Simulation summary

crystal & symmetry & system & theory & result & measured \\
\hline
Ag5AuZn4 & C2 & - & LDA & density of states within about 0.4 eV of the Fermi level 0.254 states/eV per atom & - \\
LaRhAs & P63/mmc & - & rev-vdW-DF2 & volume 22.2 Å³/atom & LaRhAs (I41md): volume = 21.84 Å³/atom (diffraction) \\
wurtzite CdSe & P63mc & -1% biaxial strain in the (10-10) plane & LDA & energy relative to the unstrained cell 1.288 meV/atom; mean in-plane stress, positive in tension -0.748 GPa & - \\
BaCdGe & P63/mmc & - & r²SCAN & volume 30.6 Å³/atom & volume = 29.99 Å³/atom (diffraction) \\